With MS2, we obtain for lutetium monosilicide (LuSi) (Cmcm) an atomic volume of 20 Å3/atom.
With r²SCAN+D3, we obtain for MnNi (P4/mmm) an atomic volume of 12 Å3/atom. Experimentally, it has a volume of 11.89 Å³/atom (diffraction).
Calculations on rock-salt magnesium sulfide with B3LYP yield an atomic volume of 18 Å3/atom. Experimentally, it has a volume of 17.61 Å³/atom (diffraction).
With PBE+U, we obtain for WOCl4 (I4) an atomic volume of 31 Å3/atom. When WOCl4 (I4) is measured, the volume is 23.94 Å³/atom (diffraction).